Simulation summary

Ti4CN (I-4m2)
functional: N12
density of states within about 0.2 eV of the Fermi level: 0.554 states/eV per atom

Cs2Sc2Bi2S (I4/mmm)
functional: PBEsol
density of states within about 0.2 eV of the Fermi level: 0.302 states/eV per atom

VCoFe (P4/nmm)
functional: LAK
remark: doubtful
density of states within about 0.2 eV of the Fermi level: 0.732 states/eV per atom
spin polarisation near the Fermi level: -53.15 %
largest spin moment on one atom: 2.814 μB

Li2CdIn (Fm-3m)
functional: PBEsol
density of states within about 0.2 eV of the Fermi level: 0.281 states/eV per atom
mean Fermi velocity: 12.28 10⁵ m/s
shear modulus (Hill average): 22.94 GPa
Young's modulus (Hill average): 57.08 GPa
elastic constant C11: 48.66 GPa
elastic constant C12: 31.47 GPa

Hg3SnSe2Te2 (P4mm)
functional: r2SCAN
density of states within about 0.2 eV of the Fermi level: 0.381 states/eV per atom

VPtS2Se2 (Pm), on the lattice of TaPtS2Se2
functional: rev-vdW-DF2
density of states within about 0.2 eV of the Fermi level: 0.413 states/eV per atom
spin polarisation near the Fermi level: 68.86 %
largest spin moment on one atom: 1.060 μB

Zr5NiZn4 (P4/mmm), under biaxial strain of -0.8% in the (001) plane
functional: r2SCAN
remark: doubtful: the average over energy may be far from the value at the Fermi level itself, and can even change the other way
density of states within about 0.2 eV of the Fermi level: 0.726 states/eV per atom

Pd3Sn (Fm-3m)
functional: PBEsol
density of states within about 0.2 eV of the Fermi level: 0.422 states/eV per atom
mean Fermi velocity: 8.282 10⁵ m/s

TiWNi2Al4 (Pmm2)
functional: HSE06
density of states within about 0.2 eV of the Fermi level: 0.406 states/eV per atom

ε1-Cu3Ge (Pmmn)
functional: SOGGA11
density of states within about 0.2 eV of the Fermi level: 0.281 states/eV per atom

PdSe2 (Pnnm), at the lattice parameters of NiSe2
functional: r²SCAN+SOC
density of states within about 0.2 eV of the Fermi level: 0.519 states/eV per atom

FeCoPd5 (R3m)
functional: PBEsol
density of states within about 0.2 eV of the Fermi level: 0.981 states/eV per atom
spin polarisation near the Fermi level: -54.29 %
largest spin moment on one atom: 2.970 μB

La2Ni2Au (Cmmm)
functional: HSE06
density of states within about 0.2 eV of the Fermi level: 0.559 states/eV per atom

Co3Zn2Sn (P-3m1), on the lattice of Co3Zn2Ge
functional: optPBE-vdW
density of states within about 0.2 eV of the Fermi level: 0.430 states/eV per atom

L12 Fe3Ga (Pm-3m), -0.75% uniaxial strain along [111]
functional: HISS
remark: doubtful: the cells may be in different spin or electronic states, so their differences needn't come from the stated change
density of states within about 0.2 eV of the Fermi level: 0.361 states/eV per atom
spin polarisation near the Fermi level: -37.62 %
largest spin moment on one atom: 2.882 μB
experiment: unstrained Fe3Ga (Fm-3m): ordered moment = 1.7 μB (for Fe)

TiMo5Ge2 (P-4m2), at 12 gigapascals
functional: BLYP
density of states within about 0.2 eV of the Fermi level: 0.456 states/eV per atom